Experimentally, Zn0.8Mg0.2O (alloy, Fm-3m) has a smallest direct gap of 4.73 eV (film, abstract says band gap). With PBEsol0, we obtain for MgZn4O5 (R3m) (-0.5% biaxial strain in the (0001) plane) a calculated E_g^dir of 3.320 eV. With MACE-MPA-0 (machine-learned potential), we obtain for Li₄Mg₂SiGeO₈ (Pm) a cell volume per atom of 11 Å³ per atom. With PBEsol, we obtain for Mn₂SnS₄ (Cmmm) a distance from S to its farthest first-shell neighbor of 2.553 Å. Calculations on Na₆SiTe (Pmmm) with PBEsol yield a cell volume per atom of 37 Å³ per atom.